Calculated properties

VTlF<sub>2</sub> (R-3m, rhombohedral) was studied in HSE06 hybrid DFT, where its calculated band gap equals 0.00 eV.
Within PET-MAD-S 1.6 (machine-learned potential), SrCa<sub>3</sub>Sc<sub>2</sub>Ag<sub>8</sub>Ge<sub>6</sub> (Fmm2, orthorhombic) is found to have an E<sub>form</sub> of -0.35 eV per atom.
VGeO<sub>4</sub> (I4<sub>1</sub>md, tetragonal) was studied in SCAN, where its largest atomic spin magnetic moment equals 1.016 Bohr magnetons and its median optical transition energy equals 5.463 eV.
As at the Te position (site 1 of 2) in Mg<sub>3</sub>Zn<sub>3</sub>Se<sub>4</sub>Te<sub>2</sub> (P3m1, trigonal) (1 in 6) was studied in r2SCAN meta-GGA (remark: doubtful: the moment doesn't fit the electron count, so bands are partly filled on this k-mesh), where its net magnetic moment of the simulation cell (spin only) equals 0.555 Bohr magnetons and its largest atomic spin magnetic moment equals 0.079 Bohr magnetons.
Within r²SCAN+D4, SbAsSSe<sub>2</sub> (Cm, monoclinic) is found to have an energy at which optical absorption first reaches 10 per micrometre of 1.381 eV, a power reflection coefficient at 589 nm of 51.92 %, a real refractive index (589 nm) of 4.957, a k at 589 nm of 2.399, a real refractive index (193 nm) of 1.002 and a k at 193 nm of 1.689.
TaAl (I41/amd) was studied in HSE06 hybrid DFT, where its calculated band gap equals 0.00 eV. Experiment gives TaAl (phase not stated) a band gap of 0 eV (metallic, no gap).
Within DFT (PBEsol), Al<sub>8</sub>P<sub>5</sub>Bi<sub>2</sub>As (Pm, monoclinic) is found to have an aggregate shear-wave velocity V<sub>S</sub> of 3.046 km s⁻¹ and an elastic-constant Debye temperature T<sub>D</sub> of 354.7 K.
Sb at the Sn position in L12 Pt<sub>3</sub>Sn (1 in 8) was studied in DFT (PBEsol), where its electronic DOS in a window of about ±0.4 eV centered on the Fermi energy equals 0.345 states/eV per atom.
Au at the Co position in Mn<sub>2</sub>CoAl (F-43m, cubic) (12.5% Au) was studied in PBEsol+DMFT, where its highest long-lived on-site d-electron moment in the paramagnetic (PM) phase equals 3.308 Bohr magnetons and its largest instantaneous d-electron local moment equals 3.523 Bohr magnetons.
Within BEEF-vdW, a neutral Va(Ce) center in CeRu2Ge2 (I4/mmm, tetragonal) (25-atom cell, from the pure elements) (remark: doubtful: it includes the strain energy of another functional's geometry) is found to have a formation energy E<sub>f</sub> of 4.31 eV.
The (010) surface of ScIn4N5 (Cm) (3.5 Å film) was studied in DFT (PBEsol), where its calculated band gap equals 1.12 eV.
A sheet of SnSSe (P63mc) (2 layers) was studied in rev-vdW-DF2, where its calculated band gap equals 0.60 eV. In experiments on SnSSe (alloy, P-3m1), the band gap is 1.59 eV (nanostructure, diffuse reflectance).